Calculated properties

Q: What does GGA-PBEsol give for SnGe2SiO8 in Cmmm?
A: The S-wave velocity of the polycrystalline material is 4.649 km/s and the elastic Debye temperature θ_D is 722.4 K.

Task: estimate the SevenNet-0 (machine-learned potential) result for AgAu2Ca3Pt3Sr3 in C2.
Answer: S-wave velocity of the polycrystalline material 1.525 km/s and elastic Debye temperature θ_D 170.8 K

Q: What does PET-OMAD-S (machine-learned potential) give for AsBBi3Ga3 in Cm?
A: The S-wave velocity of the polycrystalline material is 1.836 km/s and the elastic Debye temperature θ_D is 205.7 K.

Q: What does GGA-PBEsol give for CdFrLiSeTe in C2221?
A: The S-wave velocity of the polycrystalline material is 1.401 km/s and the elastic Debye temperature θ_D is 148.0 K.

Task: estimate the HSE result for GeMn2Pt in P4/mmm.
Answer: S-wave velocity of the polycrystalline material 2.117 km/s and elastic Debye temperature θ_D 282.1 K

Task: estimate the GGA-PBEsol result for V2CN in P-6m2.
Answer: S-wave velocity of the polycrystalline material 4.501 km/s and elastic Debye temperature θ_D 696.7 K

Task: estimate the GGA-PBEsol result for AlBr4Hg2In in Cm.
Answer: S-wave velocity of the polycrystalline material 0.914 km/s and elastic Debye temperature θ_D 95.55 K

Q: What does MACE-MPA-0 (machine-learned potential) give for Co4LaY3 in Imm2?
A: The S-wave velocity of the polycrystalline material is 2.218 km/s and the elastic Debye temperature θ_D is 268.9 K.

Task: estimate the GGA-PBEsol result for Cd2Na2SSe2 in C2/m.
Answer: S-wave velocity of the polycrystalline material 1.669 km/s and elastic Debye temperature θ_D 186.9 K

Experiment gives Mg2Ge (Fm-3m) a Debye temperature of 488 K (calorimetric, specific heat).
Task: estimate the GGA-PBEsol result for Mg2Ge in P-62m.
Answer: S-wave velocity of the polycrystalline material 3.148 km/s and elastic Debye temperature θ_D 384.7 K

Q: What does SevenNet-0 (machine-learned potential) give for Cd2Mg4SeTe5 in P1?
A: The S-wave velocity of the polycrystalline material is 1.595 km/s and the elastic Debye temperature θ_D is 165.6 K.

Q: What does HSE12 give for Cd2O4V in C2/m?
A: The S-wave velocity of the polycrystalline material is 2.611 km/s and the elastic Debye temperature θ_D is 371.4 K.

Q: What does MACE-MPA-0 (machine-learned potential) give for Co9Ta2Ti in P-3m1?
A: The S-wave velocity of the polycrystalline material is 3.096 km/s and the elastic Debye temperature θ_D is 449.1 K.

Task: estimate the GGA-PBEsol result for Al3MnRh2 in P4/mmm.
Answer: S-wave velocity of the polycrystalline material 3.721 km/s and elastic Debye temperature θ_D 526.0 K

Q: What does PET-OMat-S (machine-learned potential) give for Sn3As2Se5S in P1?
A: The S-wave velocity of the polycrystalline material is 1.540 km/s and the elastic Debye temperature θ_D is 168.3 K.

Q: What does GGA-PBEsol give for CoFe2Mn2Ni in P4mm (remark: doubtful)?
A: The S-wave velocity of the polycrystalline material is 3.891 km/s and the elastic Debye temperature θ_D is 590.2 K.